DFT results

Mn3B7O13Br in F-43c, spins parallel by PBEsol0 => calculated electronic band gap 5.4 eV
FeB (iron monoboride) in P-6m2, -0.75% uniaxial strain along [1-100] by DFT-r2SCAN => a-axis lattice constant 2.619 Å, unit-cell parameter c 2.678 Å, mass per unit volume 6.927 g/cm3, mean NN distance 2.020 Å, smallest first-neighbour distance of boron 2.020 Å, longest B–X distance (X = first-shell neighbor) 2.023 Å [observed: unstrained FeB (Pnma): density 6.75 g/cm³]
AgCu₂Al₃In in Amm2 by DFT-HSE06 => density of states within about 0.4 eV of the Fermi energy 0.308 states/eV per atom
AlB2-type vanadium diboride, -2.4% biaxial strain in the (0001) plane, other dimensions held by DFT-PBEsol => lowest ω_opt(Γ) (< 0 if imaginary) 520.2 1/cm
In₂Ge₂O₇ (indium germanate) in P4₃2₁2 by DFT-r2SCAN (remark: without LO-TO splitting) => highest Γ-point phonon frequency 913 1/cm
C5FeS5 in C2/c by CAM-B3LYP => calculated electronic band gap 5.6 eV
C₁₂H₈O₂S in C2/c, at 0.5 GPa by r2SCAN+D3(BJ) => hole effective mass (harmonic mean over directions) 2.646 m_0
Zr₂MoGe₂ in P4/mbm, +1% biaxial strain in the (100) plane by DFT-PBEsol (remark: doubtful: the k-mesh, or the interpolation on it, may be too coarse) => density of states within about 0.2 eV of the Fermi energy 0.295 states/eV per atom
AgIn₂F₇ in R-3m by PET-OMAD-S (machine-learned potential) => average volume per atom 13 Å^3/atom
Pt₆AlIn in P4/mmm, P4/mmm order with 33% unlike pairs by DFT-r2SCAN => mass per unit volume 17.63 g/cm3, mean NN distance 2.745 Å
YAB (YAl3B4O12) in R32, at 4 GPa by DFT-PBEsol => conduction-band effective mass 1.85 m_0
C₁₈H₁₄O₂S₂ in P-1 by PET-MAD-S 1.6+D3(BJ) (machine-learned potential) => average volume per atom 10 Å^3/atom [observed: volume 10.94 Å³/atom (293 K, diffraction)]
PtTaNbTe₆ in Cm by r2SCAN+rVV10 => average volume per atom 27 Å^3/atom
YGa₃ in Pm-3m, on the lattice of YPt3 by DFT-PBEsol => lowest ω_opt(Γ) (< 0 if imaginary) 120.3 1/cm
C₁₀O₁₀Mn₂ in C2/c by r2SCAN+rVV10 (remark: doubtful) => hole effective mass (harmonic mean over directions) 8.738 m_0
CoNiPd2 in P-6m2 by TM => total magnetic moment per atom 0.8 μB per atom
Cu₃TaS₃Te in R3m, +2% uniaxial strain along [1-100] by DFT-r2SCAN => average volume per atom 22 Å^3/atom
Sn₆Ge₅Si in P3m1, -2.4% biaxial strain in the (0001) plane, other dimensions held by DFT-PBEsol (remark: doubtful) => total energy per atom referenced to zero strain 12.98 meV per atom
Ru₃CoNiAl₅ in P4mm by AM05 => density of states within about 0.2 eV of the Fermi energy 0.573 states/eV per atom
PtNi₂In in I-4m2 by rMS-RPBEl => average volume per atom 14 Å^3/atom
D019 MoIr₃, -1.5% uniaxial strain along [1-100] by DFT-r2SCAN => mean transverse strain ε_trans 0.377 %
Li3VO4 in P2/c, -1% uniaxial strain along [010] by DFT-HSE06 => a-axis lattice constant 5.015 Å, b 5.754 Å, unit-cell parameter c 4.894 Å, mass per unit volume 3.380 g/cm3, mean NN distance 1.856 Å, smallest first-neighbour distance of vanadium 1.717 Å
Ag₃AuSe₂ in R32 by DFT-r2SCAN => a-axis lattice constant 7.377 Å, unit-cell parameter c 8.516 Å, mass per unit volume 8.422 g/cm3, mean NN distance 2.641 Å [observed: Ag3AuSe2 (fischesserite, I4132): density 9.05 g/cm³ (calculated from X-ray cell)]
GaB₂As₂Sb in Imm2, +0.5% biaxial strain in the (100) plane by DFT-PBEsol => average volume per atom 18 Å^3/atom